Computed values

| crystal | symmetry | case | theory | cell volume per atom [Å³/atom] | experiment |
|---|---|---|---|---|---|
| BaMo2O6Sr | P4/mmm, No. 123 | - | DFT-PBE | 13 | - |
| H-phase AlCTi2 | - | - | DFT (LDA) | 13 | - |
| MnP-type PdSi | - | - | PET-OMAD-S (machine-learned potential) | 15 | volume = 14.51 Å³/atom (diffraction) |
| wurtzite AlSb | - | - | PBE+D3(BJ) | 29 | AlSb (F-43m): volume = 28.86 Å³/atom (diffraction) |
| LiBiS2 | P4/mmm | - | revTPSS | 21 | - |
| GeO4Si | F-43m, No. 216 | superlattice with a 1 + 1 repeat | DFT (LDA) | 19 | - |
| CaCo2O4Sr | P4/mmm, No. 123 | superlattice with a 1 + 1 repeat | PET-OMat-S (machine-learned potential) | 13 | - |
| InScY | P3m1, No. 156 | superlattice with a 4 + 4 repeat | DFT-PBE | 26 | - |